| Formula | Symmetry | Case | Theory | Result | observed |
|---|---|---|---|---|---|
| vanadium(II) oxide (VO) | P6_3/mmc | - | r2SCAN+U | V/N 10.0 A^3/atom | VO (Fm-3m): volume 8.57 Å³/atom (diffraction) |
| Ni2 Pd4 Sc1 | Cmmm | double counting: fixed, bands: pbesol, kelvin: 600 | PBEsol+DMFT at 600 K with a fixed double counting | proportion of states on the magnetic ions at the poorer edge of the DMFT band gap, defined as 0 if the gap is absent or set by a broad band 0.00 % | - |
| Na2 O6 Tc1 W1 | P2_1/c | - | r2SCAN+U | energy relative to competing phases 13 meV atom⁻¹ | - |
| Al2 Ge2 Mn3 Mo1 | P-4m2 | - | r²SCAN | bulk modulus B0 123 GPa | - |
| Mn1 Nb1 S2 | R3m | - | r2SCAN+rVV10 | crystallographic density Dx 5.57 g/cc; energy relative to competing phases 173 meV atom⁻¹; E_coh 5.08 eV/atom; density of states at the Fermi level 0.42 per eV per atom | - |
| Cu2 In3 La3 | P-62m | - | r²SCAN | crystallographic density Dx 7.03 g/cc; energy relative to competing phases 77 meV atom⁻¹; E_coh 3.78 eV/atom; density of states at the Fermi level 0.58 per eV per atom | - |
| F6 Fe1 O6 Ta3 | P-1 | - | r²SCAN | crystallographic density Dx 5.86 g/cc; E_coh 6.27 eV/atom | - |
| CuBe2 | P-3m1 | - | r²SCAN | ΔEf -0.04 eV/atom | - |